DFT-PBEsol gives S3 Sr1 (Aea2) (on the lattice of BaS3) a lowest q = 0 optical phonon frequency ν$_{opt}$ (minus sign if imaginary) of 22.95 cm^-1.

r²SCAN+rVV10 predicts that cristobalite-type AlPO4 (I-4) (-3% biaxial strain in the (001) plane) has a volume per atom of 14 Å3/atom. Measurements on unstrained AlPO4 (P3221) find a volume of 12.88 Å³/atom (298 K, diffraction).

DFT-HSE06 gives Ba2 Cd1 Ni1 (R3m) a calculated bandgap energy of 0.0 eV.

DFT-PBEsol predicts that As1 Cs1 Zn1 (C2/m) has a modulus of rigidity (Hill average) of 10.75 GPa, a VRH Young's modulus of 27.59 GPa, a Voigt-Reuss-Hill Poisson ratio ν$_{VRH}$ of 0.284, a longitudinal sound velocity v$_{l}$ (polycrystalline) of 2.730 km s⁻¹ and a v$_{t}$ (polycrystal) of 1.500 km s⁻¹.

DFT-PBEsol predicts that Cu2Ga2SSe3 (C2) has an electron effective mass of 0.05 m0.

DFT-r2SCAN gives C1 Ge1 Si5 Sn1 (Pmm2) (+6.75% shear strain between [001] and [010]) (remark: without LO-TO splitting) a highest optical phonon frequency at Γ of 683 cm^-1.

GLLB-SC predicts that B1 Br3 (P6$_{3}$/m) (at 3 GPa) has a calculated bandgap energy of 5.6 eV.

MACE-MPA-0 (machine-learned potential) predicts that VPd (P4/mmm) has an incompressibility of 179 GPa.